Simulation summary

r2SCAN+rVV10 gives Sn3PtS8 (C2/m) a calculated smallest direct gap of 1.368 eV.
AM05 gives MgZn2O3 (P3m1) a calculated smallest direct gap of 1.201 eV. Experiment gives MgZn2O3 (alloy, P63mc) a band gap of 3.99 eV (film, optical transmission).
PBE predicts that 4H-SiC (initial space group P63mc, form 1) has a calculated smallest direct gap of 3.340 eV. As measured, SiC (cubic, F-43m) has a smallest direct gap of 6.0 eV (300 K).
optB88-vdW predicts that Hf2TiSiO8 (I-4m2) (uniaxially strained by -1.2% along [110]) has a calculated smallest direct gap of 3.590 eV.
HSE06@PBE predicts that Sn2Ge2SSe3 (Pm) (-1.5% isotropic strain within the (001) plane) has a calculated smallest direct gap of 1.117 eV.
HSE06 gives In2GaP3 (P3m1) (fixed In2GaAs3 cell) a calculated smallest direct gap of 0.374 eV.
HSE06@PBE gives GaAl2PAs2 (I-4m2) (at 2 GPa) a calculated smallest direct gap of 2.196 eV.
PBE0@PBE predicts that SrLaGaO4 (I4mm) (uniaxially strained by +1% along [110]) has a calculated smallest direct gap of 6.189 eV.
PBEsol gives cubic Sr2CaWO6 (under an applied pressure of 2 GPa) a calculated smallest direct gap of 2.935 eV. Experimentally, Sr2CaWO6 (double perovskite, P21/c) at ambient pressure has a band gap of 3.51 eV (powder, optical gap quoted from earlier work).
PBEsol predicts that HgZn2S3 (P3m1) (+1% biaxial (0001) strain at constant perpendicular cell length) has a calculated smallest direct gap of 0.382 eV.
PBE0@PBE predicts that Al8AsP3Sb4 (R3m) (under an applied pressure of 3 GPa) has a calculated smallest direct gap of 1.593 eV.
PW91 predicts that a sheet of MoW3S2Se6 (-1% biaxial strain in its plane) has a calculated smallest direct gap of 1.584 eV.